{"compound": "Cu₂FeGeS₄", "space_group": "P4̄m2, No. 115", "method": "r²SCAN", "maximum on-site magnetic moment [μ_B]": 3.39, "magnetization [T]": 0.00, "absolute DOS spin polarization at E_F [%]": 0.0, "energy of the lowest non-ferromagnetic order relative to the ferromagnetic state [meV per magnetic atom]": -270, "experiment": "Cu2FeGeS4 (I-42m): ordered moment = 3.5 μB (for Fe, 4.2 K, powder neutron diffraction)"}
{"compound": "CaSiN2", "space_group": "P212121", "method": "HSE06", "magnetic moment [Bohr magnetons per atom]": 0.00}